DFT results

According to DFT (LDA), a 2D slab of MnBi2Te4 has an E_vac − E_CBM of 4.5 eV.
At the DFT-PBE level, TaSi2 (No. 139) shows a density ρ of 8.889 g/cm3, a nearest-neighbor distance averaged over all atoms of 2.689 Å, a unit cell dimension a of 3.286 Å, a c-axis length of 8.206 Å and an average nearest-neighbor distance at the 10-coordinate Ta site of 2.707 Å. In experiments on TaSi2 (hexagonal, P6222), the density is 9.14 g/cm³ (theoretical density).
At the PBE+D3(BJ) level, 1T-TiSe2 (remark: without LO-TO splitting) shows a highest-frequency Γ mode without LO–TO splitting of 312 cm-1.
According to DFT-PBEsol, GeS (R3m) has an isotropic shear modulus μ (Hill approximation) of 40.48 GPa, a polycrystalline Young's modulus (Hill) of 97.12 GPa, a C11 of 130.3 GPa, a C12 of 27.98 GPa and a C13 of 33.33 GPa.
At the MACE-MPA-0+D3(BJ) (machine-learned potential) level, InGaAl2Sb4 (P-4m2) shows a C44 of 31.81 GPa, a VRH Poisson's ratio of 0.315, a H_V (empirical estimate) of 3.492 GPa, a polycrystalline P-wave velocity of 4.144 km s⁻¹, a transverse elastic wave velocity in the polycrystal of 2.154 km s⁻¹ and a Debye temperature from elastic constants of 230.4 K.
According to DFT-PBE, Pb5C3Ge2 (No. 119) (at 3 GPa) has a theoretical band gap E_g of 0.0 eV.
According to optB88-vdW, 2H-AuAlO2 (remark: without LO-TO splitting) has a highest-frequency Γ mode without LO–TO splitting of 762 cm-1.
At the DFT-PBEsol level, Ni6GeSi (P4/mmm) (-2% biaxial strain in the (001) plane) shows a ΔE vs. the undeformed cell of 9.161 meV/atom and an average in-plane stress (σ_xx + σ_yy)/2 (tensile > 0) of -7.335 GPa.
At the PET-OMat-S (machine-learned potential) level, Mn2Co2N (No. 123) (+1% biaxial strain in the (110) plane) shows a ΔE vs. the undeformed cell of 2.020 meV/atom and an average in-plane stress (σ_xx + σ_yy)/2 (tensile > 0) of 2.929 GPa.
At the PET-OMat-S (machine-learned potential) level, InFeO3 (P63/mmc) (-2% biaxial strain in the (0001) plane) shows an average volume per atom of 12 Å3/atom. When unstrained InFeO3 (P63/mmc) is measured, the volume is 11.67 Å³/atom (296 K, diffraction).
According to DFT-r2SCAN, HfWTi2O8 (No. 44) (-2.4% uniaxial strain along [010]) has a distance from Ti to its farthest first-shell neighbor of 1.999 Å and a mean ε_trans of 0.494 %.
At the DFT-PBEsol level, Re3Sb2S3 (No. 189) shows an average volume per atom of 18 Å3/atom.
At the DFT-PBEsol level, Mo6SbSe8 (No. 148) shows a density ρ of 7.342 g/cm3, a nearest-neighbor distance averaged over all atoms of 2.538 Å, a unit cell dimension a of 9.440 Å, a c-axis length of 11.69 Å and an average nearest-neighbor distance at the 4-coordinate Se site of 2.597 Å.
According to PBE+D3(BJ), Sn3GeSi2N8 (Pm) (-0.8% biaxial strain in the (010) plane) has a CBM effective mass of 0.25 m0.
At the PBE+D3(BJ) level, CaMg2Bi2 (No. 164) shows an isotropic shear modulus μ (Hill approximation) of 24.86 GPa, a polycrystalline Young's modulus (Hill) of 61.73 GPa, a C11 of 74.81 GPa, a C12 of 27.38 GPa and a C13 of 22.26 GPa.
At the DFT (LDA) level, InGaN2 (No. 156) (-4.5% uniaxial strain along [1-100]) (remark: without LO-TO splitting) shows a highest-frequency Γ mode without LO–TO splitting of 675 cm-1.
According to DFT-PBE, a 2D slab of CdHgI4 has an E_vac − E_VBM of 6.3 eV.
At the DFT-PBEsol level, NaAlSi (No. 129) shows an E_form of -0.1 eV/atom.
According to DFT (LDA), Si2C (No. 156) has an electronic DOS in a window of about ±0.4 eV centered on the Fermi energy of 0.151 states/eV per atom.
According to DFT (LDA), Mo2S2SeTe (No. 156) (-1.2% biaxial strain in the (0001) plane) has an average volume per atom of 19 Å3/atom.
At the PET-OMAD-S (machine-learned potential) level, Ti3GeO8 (No. 6) (-2% uniaxial strain along [010]) shows a ΔE vs. the undeformed cell of 2.171 meV/atom and a σ_uniaxial (tensile > 0) of -1.976 GPa.
According to DFT (LDA), Pb5SSeTe3 (No. 107) (remark: without LO-TO splitting) has a highest-frequency Γ mode without LO–TO splitting of 194 cm-1.
According to rev-vdW-DF2, InB3N2P2 (No. 156) has an E_form of 0.5 eV/atom.
At the DFT-PBE level, Ni2Pt2GeSi3 (Pm) (at 7.5 GPa) shows an average volume per atom of 14 Å3/atom.
At the revPBE level, NiCuIn (No. 156) shows an average volume per atom of 15 Å3/atom.
At the DFT-PBEsol level, GaAl6As5Sb2 (No. 160) (remark: doubtful: the gap is so narrow that the bands may be crossed or inverted) shows a theoretical band gap E_g of 0.1 eV.
According to DFT-PBE, CaSeS (No. 9) has an average volume per atom of 24 Å3/atom.
At the r2SCAN+rVV10 level, Bi2Cd (No. 139) shows a lowest zone-center optical phonon frequency (negative if imaginary) of -34.72 cm-1.
According to DFT-PBEsol, AlCu (No. 166) (-3% biaxial strain in the (0001) plane, other dimensions held) has a nearest-neighbor distance averaged over all atoms of 2.552 Å, a minimum first-shell distance around Al of 2.552 Å and a distance from Al to its farthest first-shell neighbor of 2.666 Å.
According to PET-OMAD-S (machine-learned potential), PbZr3O4F6 (No. 225) (at 4 GPa) has an average volume per atom of 11 Å3/atom.
According to DFT-PBE, MnRhCd2 (Fm-3m) (at 3 GPa) has an electronic DOS in a window of about ±0.2 eV centered on the Fermi energy of 0.624 states/eV per atom, an average v_F of 4.574 10⁵ m/s, a spin polarization P close to the Fermi level of -28.81 % and a largest local spin magnetic moment μ_spin of 3.678 μ_B.
According to DFT-PBE, MnVO4 (No. 31) (+2.25% shear strain between [100] and [001]) has an electronic DOS in a window of about ±0.4 eV centered on the Fermi energy of 0.336 states/eV per atom, a spin polarization P close to the Fermi level of 67.08 %, a largest local spin magnetic moment μ_spin of 2.476 μ_B, a ΔE vs. the undeformed cell of 0.353 meV/atom and a shearing stress (τ) of 1.141 GPa.